- CuInC2O6 [R-3], at 1.5 GPa: PBE+U volume 10.9 Å³ per atom
- ZnGeS2 [R-3m]: PET-MAD-S 1.6 (machine-learned potential) volume 18.0 Å³ per atom
- cesium scandium thallium chloride Cs2ScTlCl6 [Fm-3m]: PBEsol volume 32.7 Å³ per atom
- titanium germanide TiGe [R-3m]: r2SCAN volume 16.2 Å³ per atom
- intermetallic BiSn [Fm-3m]: PET-OMAD-S (machine-learned potential) volume 30.6 Å³ per atom
- PtRuGeSi [Pm]: PET-OMat-S (machine-learned potential) volume 15.1 Å³ per atom
- LuTaO4 [P-4m2], at 2.5 GPa: MACE-MPA-0 (machine-learned potential) volume 11.0 Å³ per atom [experiment: LuTaO4 (P2/c) at ambient pressure: volume = 11.92 Å³/atom (diffraction)]
- titanium tin oxide TiSnO4 [Pnc2], -2.4% uniaxial strain along [010]: PBEsol volume 11.2 Å³ per atom